How well do first-principles methods describe CsCl-type LuHg?

Lattice constant a. Experiment gives 3.607 Å (CsCl type, 298 K). Calculations give 3.592 Å with DFT-PBEsol and 3.648 Å with DFT-PBE.

Volume. Measurements give 23.46 Å³/atom (diffraction). Calculations give 22.22 Å³/atom with vdW-DF-cx, 22.85 Å³/atom with SCAN, 23.18 Å³/atom with DFT-PBEsol, 23.15 Å³/atom with PET-OMAD-S (machine-learned potential), 23.78 Å³/atom with DFT-r2SCAN, 23.7 Å³/atom with PET-MAD-S 1.6 (machine-learned potential), 23.11 Å³/atom with optB88-vdW, 24.43 Å³/atom with DFT-PBE, 22.35 Å³/atom with DFT (LDA), 25.39 Å³/atom with RPBE, 24.25 Å³/atom with MACE-MPA-0 (machine-learned potential), 23.71 Å³/atom with PBE+D3, 23.53 Å³/atom with PBE+D3(BJ) and 24.23 Å³/atom with PET-OMat-S (machine-learned potential).